Simulation summary

DFT (PBEsol) gives In₄NPAs₂ in P3m1, no. 156 (at p = 1 GPa) a calculated band gap of 0.00 eV.
HSE06 hybrid DFT gives HoKSe₂ in R3̄m, no. 166 (with the lattice vectors of HoTlSe₂) a calculated band gap of 2.56 eV.
TASK predicts that HfNbPtS₆ in P3m1, no. 156 ((0001) plane strained biaxially by -1.5%) has a calculated band gap of 0.00 eV.
HSE06 hybrid DFT predicts that 15R-ZnS in R3m (+1.5% uniaxial strain along [0001]) has a calculated band gap of 3.26 eV. When unstrained ZnS (phase not stated) is measured, the band gap is 3.8 eV (direct).
HSE06 hybrid DFT gives Sc6WO12 in R-3 (+2% uniaxial strain along [1-100]) a calculated band gap of 4.71 eV.
rVV10 predicts that C6HCl2N3O6 in C2 (at 1.5 GPa) has a calculated band gap of 2.36 eV.
GW (G₀W₀@r²SCAN) predicts that Rb₂CdGeSe₄ in I4̄, no. 82 ([100], [001] shear strain component = +4.5%) has a calculated band gap of 2.99 eV.
HSE03 gives Ti₃Pd₅ in P4/mmm, no. 123 (-2.4% uniaxial strain parallel to [100]) a calculated band gap of 0.00 eV.
HSE06 hybrid DFT predicts that CrMn₂I₆ in C2/m, no. 12 has a calculated band gap of 1.96 eV.
DFT (PBEsol) predicts that antiperovskite Sr₃SnO ([110], [001] shear strain component = +1.5%) has a calculated band gap of 0.00 eV.
DFT (PBEsol) gives RbLi₃S₂ in C2/m, no. 12 ((100) plane strained biaxially by +2.25%) a calculated band gap of 2.97 eV.
evGW@r²SCAN gives SrAg₂SiS₃Se in P1, no. 1 a calculated band gap of 1.91 eV.
HSE06 hybrid DFT gives Na₂Mg₂AsP in P4̄m2, no. 115 (with the lattice vectors of Na₂Cd₂AsP) a calculated band gap of 1.86 eV.
DFT (PBEsol) gives Sc₂MoO₆ in I4̄2m, no. 121 a calculated band gap of 3.06 eV.
PBEsol+DMFT predicts that PtIr2NiGe4 in Pm has a calculated band gap of 0.00 eV.
WC predicts that Ni₄IrCu₂ in C2/m, no. 12 has a calculated band gap of 0.00 eV.
DFT (PBEsol) gives Ta₄Nb₇ in P1̄, no. 2 (at p = 3 GPa) a calculated band gap of 0.00 eV.
PBEsol+SOC gives galena (PbS) ((110) plane strained biaxially by +1%) (remark: doubtful: the gap is so narrow that the bands may be crossed or inverted) a calculated band gap of 0.09 eV. In the lab, unstrained PbS (Fm-3m) shows a band gap of 0.41 eV (bulk).
r2SCAN meta-GGA predicts that GdNbO4 in C2/c (-2% uniaxial strain along [010]) has a calculated band gap of 4.05 eV. Experiment gives unstrained GdNbO4 (monoclinic fergusonite, C2/c) a band gap of 4.93 eV (powder, UV-vis diffuse reflectance).
RS-DDH+SOC gives Kr in Fm3̄m, no. 225 (at p = 8 GPa) a calculated band gap of 10.82 eV. In the lab, Kr (solid, Fm-3m) at ambient pressure shows a band gap of 11.7 eV (from Wannier series limit, n=2 and 3 lines, optical exciton series).
MS2 gives In₂GaAs₃ in P4̄m2, no. 115 (remark: doubtful: the gap is so narrow that the bands may be crossed or inverted) a calculated band gap of 0.08 eV.
r2SCAN meta-GGA predicts that Sr8AuN4 in R-3m has a calculated band gap of 0.00 eV.
r2SCAN meta-GGA gives Cd₆S₅Te in R3, no. 146 (at p = 1.5 GPa) a calculated band gap of 1.43 eV.
mTASK predicts that beta-Li₃TaO₄ (at p = 10 GPa) has a calculated band gap of 5.84 eV. In the lab, Li3TaO4 (C2/c) at ambient pressure shows a smallest direct gap of 4.85 eV (diffuse reflectance).